Computed values

Q: What does PET-OMat-S (machine-learned potential) give for Ba4ZrSnO8 (Cmmm, No. 65)?
A: The average volume per atom is 17.2 Å³ per atom.

Q: What does r²SCAN+SOC give for Ca3SnTe4 (I-42m) (remark: doubtful: it includes the strain energy of another functional's geometry)?
A: The formation enthalpy is -1.21 eV per atom.

Task: estimate the DFT-r2SCAN result for InGa3Al2N6 (Pmm2, No. 25).
Answer: ρ 5.470 g/cm³, average nearest-neighbour interatomic distance 1.928 angstrom, a 3.201 angstrom, b lattice parameter 9.688 angstrom, lattice parameter c 4.522 angstrom and mean N-site bond distance (CN = 4) 1.969 angstrom

Task: estimate the GFN1-xTB (tight binding) result for Pb3SnSe4 (R-3m, No. 166) (-3% (0001) biaxial strain, out-of-plane dimension fixed) (remark: without LO-TO splitting).
Answer: highest Γ-point phonon frequency 211 1/cm

Task: estimate the HSE06+D3(BJ) result for F (I4/m, No. 87).
Answer: calculated bandgap 6.91 eV

Q: What does DFT-r2SCAN give for Al2BP3 (I-4m2) (+4.5% shear strain between [001] and [110]) (remark: without LO-TO splitting)?
A: The highest Γ-point phonon frequency is 653 1/cm.

Q: What does MS2 give for RhCu2 (Fd-3m, No. 227)?
A: The net spin moment is 0.20 μB per atom.

Task: estimate the DFT (LDA) result for HgZn3S2Se2 (Pm) (+3% uniaxial strain along [100]).
Answer: average volume per atom 21.9 Å³ per atom

Task: estimate the DFT-HSE06 result for LaTaO4 (C2/c, No. 15) (remark: doubtful: it includes the strain energy of another functional's geometry).
Answer: formation enthalpy -3.36 eV per atom

Task: estimate the MACE-MPA-0 (machine-learned potential) result for Mg2ZrS2O2 (Cm, No. 8).
Answer: formation enthalpy -2.12 eV per atom

Task: estimate the DFT-PBEsol result for rhombohedral V2O3 (+2% (11-20) biaxial strain, out-of-plane dimension fixed).
Answer: average nearest-neighbour interatomic distance 1.973 angstrom, min. O–1NN distance 1.972 angstrom and distance from oxygen to the furthest atom in its first coordination sphere 2.034 angstrom

Task: estimate the DFT-PBEsol result for Rb2NaAgTiSe4 (C222, No. 21).
Answer: formation enthalpy -1.04 eV per atom

Task: estimate the HISS result for tetragonal YC2 (I4/mmm, No. 139) (uniaxial [110] strain of +1%).
Answer: calculated bandgap 0.00 eV
Experiment gives unstrained YC2 (I4/mmm) a band gap of 0 eV (a metal, no gap).

Task: estimate the HSE06+D3(BJ) result for HfSSe (P63mc).
Answer: average volume per atom 22.7 Å³ per atom

Q: What does DFT-PBEsol give for In2O3 (Pbcn, No. 60) (biaxially strained by +3% in the (001) plane)?
A: The min. optical phonon freq. at Γ (imag. as negative) is 94.98 1/cm.

Q: What does DFT-PBEsol give for LiInO2 (R3m, No. 160) (remark: doubtful)?
A: The orientationally averaged effective hole mass (harmonic average) is 1.096 mₑ.

Q: What does DFT-HSE06 give for BeZnS2 (P-4m2, No. 115)?
A: The calculated min. direct gap is 4.212 eV.

Q: What does DFT-PBEsol give for BeS (P42/mnm, No. 136) (biaxially strained by +1.5% in the (001) plane)?
A: The strain energy is 3.118 meV atom⁻¹ and the average of the two in-plane principal stresses (tension taken as positive) is 2.466 GPa.

Q: What does DFT-HSE06 give for Zn4SSeTe2 (Cm, No. 8) (uniaxial [010] strain of +1.5%) (remark: without LO-TO splitting)?
A: The highest Γ-point phonon frequency is 292 1/cm.

Q: What does DFT-PBEsol give for CdMg2SO2 (Cm, No. 8)?
A: The transverse elastic wave velocity in the polycrystal is 2.299 km/s and the Debye temperature from elastic constants is 308.4 K.

Task: estimate the DFT-r2SCAN result for W3Ru (Immm, No. 71).
Answer: ρ 17.56 g/cm³, average nearest-neighbour interatomic distance 2.669 angstrom, a 3.125 angstrom, b lattice parameter 4.470 angstrom, lattice parameter c 8.837 angstrom and mean W-site bond distance (CN = 8) 2.708 angstrom

Task: estimate the r²SCAN+D4 result for AgSiP (R3m, No. 160).
Answer: calculated min. direct gap 1.292 eV

Task: estimate the DFT-r2SCAN result for Hf3S2Se2Te2 (P3m1, No. 156) (remark: doubtful: it includes the strain energy of another functional's geometry).
Answer: formation enthalpy -1.45 eV per atom

Q: What does AM05 give for ZrCuAuZn (F-43m, No. 216)?
A: The average volume per atom is 16.0 Å³ per atom.

Q: What does TASK give for VPtO4 (I41md, No. 109) (remark: not the ground state)?
A: The net spin moment is 0.00 μB per atom.

Q: What does DFT-r2SCAN give for Cs2MoOBr5 (I4mm, No. 107)?
A: The orientationally averaged effective hole mass (harmonic average) is 2.434 mₑ and the maximum local spin moment is 0.475 μ_B.

Q: What does PET-OMat-S (machine-learned potential) give for Pt3CuAl2 (P3m1, No. 156)?
A: The average volume per atom is 15.0 Å³ per atom.

Task: estimate the SevenNet-0 (machine-learned potential) result for Re2CoSn3 (Cmmm).
Answer: average volume per atom 20.0 Å³ per atom

Task: estimate the DFT-r2SCAN result for Mg3AuAl3Si2 (P-62m, No. 189).
Answer: formation enthalpy -0.26 eV per atom

Task: estimate the DFT (LDA) result for Na2SeS (P63mc, No. 186) (remark: doubtful).
Answer: ε∞ (isotropic average) 5.765 and direction-averaged n(0) 2.401

Task: estimate the SevenNet-l3i5 (machine-learned potential) result for Ca6SiGeO2 (Fm-3m, No. 225) (remark: doubtful: the cell and its end members may not have kept one structure).
Answer: enthalpy of mixing ΔH_mix from the Pm-3m end members Ca3GeO and Ca3SiO 0.975 meV atom⁻¹

Q: What does DFT-PBEsol give for ScTaO4 (I41md, No. 109)?
A: The elastic tensor component C13 is 136.9 GPa, the elastic tensor component C33 is 429.4 GPa, the elastic tensor component C44 is 96.56 GPa, the νH is 0.302, the longitudinal sound speed in the polycrystalline material is 7.004 km/s and the transverse elastic wave velocity in the polycrystal is 3.728 km/s.